* lithium tellurate (Li2TeO4) in C2/c, no. 15, element: Li, temperature: 600, vacancies: 2: PET-MAD corrected by r2SCAN, by classical dynamics log₁₀ of the lithium self-diffusion coefficient (or its upper limit) from molecular dynamics with a DFT-corrected interatomic potential at 600 K with 2% of Li sites vacant -6.46 cm²/s, log₁₀ σ_Li (ionic, 600 K, 2% of Li sites vacant, value or upper limit) -1.40 log₁₀ of S/cm, Arrhenius barrier E_act for Li diffusion at a vacancy fraction of 2% on Li sites, by MD with a DFT-corrected force field 0.29 eV
* CaPd3 in I4/mmm, no. 139: r2SCAN meta-GGA net magnetic moment μ 0.00 Bohr magnetons per atom
* mercuric sulfate (HgSO4) in Cmcm, no. 63: r2SCAN+rVV10 net magnetic moment μ 0.00 Bohr magnetons per atom
* Cs2Na3InO4 in Ibam, no. 72: r2SCAN meta-GGA density ρ 4.34 g cm⁻³, energy relative to competing phases 45 meV/atom, energy of cohesion 3.32 eV per atom
* CsPaO3 in Pm-3m: HSE06 hybrid DFT theoretical band gap 4.80 eV
* ScAg4 in I4/m, (310) surface: r2SCAN+rVV10 electron work function 4.14 eV
* Ir2B2O in I4/mmm, no. 139: DFT (PBE) ΔEf -0.60 eV per atom
* Lu3AcIr4(0 0 1) in P4/mmm, no. 123: r2SCAN meta-GGA surface formation energy 0.74 J m⁻²
* Sr2Cu2O5 in Pmmm: r2SCAN meta-GGA theoretical band gap 0.00 eV
* Y2PI2 in P-3m1, no. 164: vdW-DF3-opt2 volume 30.1 Å3/atom
* BiIrWO6 in Pna21, no. 33, Nb-for-W substitution: r2SCAN, against HSE06's band edges acceptor level above the VBM 0.23 eV, trap depth of the deepest defect level, relative to the nearest band edge 0.23 eV
* Mg2PoTe in I-42d, no. 122: r2SCAN+rVV10 volume 34.8 Å3/atom
* TlZn2TaO6 in R3, no. 146: r2SCAN+rVV10 net magnetic moment μ 0.00 Bohr magnetons per atom
* Ni2ZrSn in Fm-3m, compare: mixture: PBEsol against the same mixture formation energy with respect to competing phases (PBEsol) 46 meV/atom
* pyrochlore lanthanum stannate: DFT-LDA ΔEf -2.89 eV per atom [expt.: formation enthalpy -3091 kJ/mol (drop solution calorimetry with the oxides' enthalpies)]
* TmPt2Sn(10-13) in P63/mmc, no. 194: RPBE DFT (RPBE) adsorption energy for C* 2.73 eV, DFT-RPBE CH3 adsorption energy 0.49 eV, ΔE(*C) − ΔE(*CH3) (GGA-RPBE) 2.24 eV